Compound; Space group; Case; Theory; Remark; net magnetization [μB/atom]; experiment
monoclinic FePt3Pd8; P2/m; cell parameters taken from FePt3Ni8; r²SCAN; -; 0.48; -
orthorhombic Fe2CoNiB4; Amm2; -; PBEsol; -; 0.15; -
monoclinic Co5Pd2; C2/m; -; PBEsol; -; 1.33; -
Na3CrF6; P-31c; -; r²SCAN; -; 0.30; -
rhombohedral TaNb2Co8Al; R3m; alternating spin-up and spin-down (11-20) planes; PBEsol; doubtful; 0.01; -
orthorhombic Nb3Co3Pt2; Pmm2; -; r²SCAN; -; 0.67; -
Co2NiSn; P4/mmm; on the lattice of Pd2NiSn; PBEsol; -; 0.59; -
hexagonal CsGdO2; P63/mmc; -; PBEsol; -; 1.75; -
orthorhombic CrBrI2; Amm2; -; rev-vdW-DF2+U; not the ground state; 0.75; -
ZrRuCo4; F-43m; -; r²SCAN; -; 1.23; -
orthorhombic manganese monoboride; Cmcm; -; vdW-DF2; -; 0.74; saturation moment per atom 0.77 μB (10 K, vibrating-sample magnetometry)
cubic Fe7Al; Fm-3m; -; PBEsol; -; 1.83; -